Computed values

Formula  Space group  Theory  Remark  net spin moment [μB/atom]  observed
InAgI<sub>4</sub>  R3, rhombohedral  DFT (PBE)  -  0.00  -
Ca2CrSbO6  P21/c  r2SCAN+U  -  0.30  saturation moment per atom = 0.236 μB (powder, 5 K, magnetometry)
EuKCs<sub>2</sub>Cl<sub>6</sub>  Fm-3m, cubic  r2SCAN+rVV10  the magnetic order is undecided  0.60  -
RuSr<sub>2</sub>Si  P4/nmm, tetragonal  r2SCAN meta-GGA  -  0.00  -
Sc2Pt3Zn  P21/m  r2SCAN meta-GGA  -  0.00  -
VP2O7  C2/c  DFT (PBE)  -  0.00  -
FeCuRbF<sub>7</sub>  Amm2, orthorhombic  r2SCAN+U  -  0.00  -
TcFeO<sub>4</sub>  C2/m, monoclinic  r2SCAN+U  -  0.67  -
Cr<sub>2</sub>CsNS<sub>2</sub>  P4/mmm, tetragonal  DFT (PBE)  -  0.00  -
Be<sub>2</sub>PtCo<sub>2</sub>  I4/mmm, tetragonal  r2SCAN meta-GGA  the magnetic order is undecided  0.62  -
MnGeO3  Pnma  r2SCAN meta-GGA  -  0.00  -
CoFe<sub>7</sub>  Im-3m, cubic  r2SCAN meta-GGA  -  2.52  -
Sn<sub>2</sub>Pt<sub>2</sub>Th  P2<sub>1</sub>/m, monoclinic  r2SCAN meta-GGA  -  0.00  -
Ba2CoSbO6  I4/mmm  r2SCAN meta-GGA  -  0.00  -
LaBa<sub>2</sub>SbO<sub>6</sub>  R-3, rhombohedral  HSE06 hybrid DFT  -  0.00  -
NaKSO<sub>4</sub>  P31c, trigonal  r2SCAN meta-GGA  -  0.00  -
pyrite-type CdSe<sub>2</sub>  -  r2SCAN meta-GGA  -  0.00  -
PbZrF8  P-4  r2SCAN meta-GGA  -  0.00  -
YMn4B  P6/mmm  r2SCAN meta-GGA  -  0.81  -
AgHgSBr  Pmma  r2SCAN+D3  -  0.00  -
Rh<sub>2</sub>SrSb<sub>2</sub>  P3<sub>2</sub>21, trigonal  DFT (PBEsol)  -  0.00  -
Li3MnH5  Cm  r2SCAN meta-GGA  -  0.00  -
europium(II) sulfate  F-43m, cubic  r2SCAN meta-GGA  -  1.17  -
BaCu8P4  I4/m  DFT (PBE)  -  0.00  -